Simulation summary

## PbO2 (I41/amd), -1.5% biaxial strain in the (100) plane
PBEsol results
volume per atom: 15.8 A^3/atom
measured: unstrained PbO2 (P42/mnm): volume 13.87 Å³/atom (diffraction)

## Na₂BiOF₅ (I4mm, #107)
LDA results
effective mass of electrons: 0.63 mₑ

## ZrIr₂Zn (Fm-3m, #225)
HSEsol results
computed band gap: 0.00 eV

## Y2ScInN4 (P4mm), +1% biaxial strain in the (001) plane
r²SCAN results
unit cell dimension a: 3.412 Å
cell parameter along the c axis: 9.372 Å
density: 5.989 g/cc
average nearest-neighbor distance: 2.274 Å
min. Sc–1NN distance: 2.196 Å
maximum first-shell Sc–neighbour separation r_max: 2.413 Å

## In₅AlAs₆ (P3m1, #156), -1.5% strain applied along the [1-100] axis
PET-MAD-S 1.6+D3(BJ) (machine-learned potential) results
volume per atom: 26.9 A^3/atom

## KSr₂NSe (P4/mmm, #123)
MS2 results
volume per atom: 27.1 A^3/atom

## LaPtAs (I4₁md, #109)
r2SCAN+rVV10 results
E_form: -1.44 eV atom⁻¹

## MnFeCo₂Ni₈ (Fmm2, #42)
HSE06 results
remark: doubtful: the cell isn't fully relaxed
net spin moment: 1.54 μB/atom